Simulation summary

## Cm2GeCl2 (space group P-3m1)
r2SCAN+rVV10 results
formation energy per atom: -1.77 eV atom⁻¹

## Cd(SH)2 (space group #2)
r2SCAN+rVV10 results
formation energy per atom: -0.39 eV atom⁻¹

## C17H19NO2 (space group #9)
r2SCAN+rVV10 results
formation energy per atom: -0.13 eV atom⁻¹

## KCaBeBr5 (space group #15)
r2SCAN+rVV10 results
formation energy per atom: -1.77 eV atom⁻¹

## Ti4MoPd3 (space group #123)
r²SCAN results
formation energy per atom: -0.44 eV atom⁻¹

## Mg4ZnGa (space group P4/mmm)
r²SCAN results
formation energy per atom: -0.06 eV atom⁻¹

## ZrAl2 (space group P63/mmc)
r²SCAN results
formation energy per atom: -0.60 eV atom⁻¹
expt.: ZrAl2 (C14 Laves, MgZn2 type (hP12), P63/mmc): formation enthalpy -168.9 kJ/mol, or -0.5835 eV/atom (298 K, solution calorimetry in liquid Al)

## ScHfTa2C4 (space group #10)
r²SCAN results
formation energy per atom: -0.90 eV atom⁻¹

## Sc3FeRu4 (space group #123)
r²SCAN results
formation energy per atom: -0.38 eV atom⁻¹

## AgBr7 (space group P-1)
r2SCAN+rVV10 results
formation energy per atom: -0.08 eV atom⁻¹

## MoPdP2 (space group #194)
r²SCAN results
formation energy per atom: -0.53 eV atom⁻¹

## VO(SO4)·3H2O (space group #14)
r2SCAN+U+rVV10 results
formation energy per atom: -1.46 eV atom⁻¹

## BaMg2Pt (space group #63)
r²SCAN results
formation energy per atom: -0.62 eV atom⁻¹

## Rb2MnI2Cl4 (space group #139)
r2SCAN+U+rVV10 results
formation energy per atom: -1.45 eV atom⁻¹

## BaSr9Ca2 (space group #123)
r²SCAN results
formation energy per atom: 0.01 eV atom⁻¹

## Mg8Ag2Au (space group #12)
r²SCAN results
formation energy per atom: -0.21 eV atom⁻¹

## NiRh4Ge2 (space group #166)
r²SCAN results
formation energy per atom: -0.40 eV atom⁻¹

## ScPt2Si2 (space group #12)
r²SCAN results
formation energy per atom: -0.99 eV atom⁻¹

## Li3CeSe3 (space group #148)
r²SCAN results
formation energy per atom: -1.71 eV atom⁻¹

## YScPdAu (space group #38)
r²SCAN results
formation energy per atom: -0.88 eV atom⁻¹

## Ta2WO6 (space group #136)
r2SCAN+U results
formation energy per atom: -2.67 eV atom⁻¹

## Bi2V3(PO4)6 (space group #1)
r2SCAN+U results
formation energy per atom: -2.30 eV atom⁻¹

## Zr2PdPt9 (space group #123)
r²SCAN results
formation energy per atom: -0.76 eV atom⁻¹

## Zr2Fe2Al (space group Immm)
r²SCAN results
formation energy per atom: -0.19 eV atom⁻¹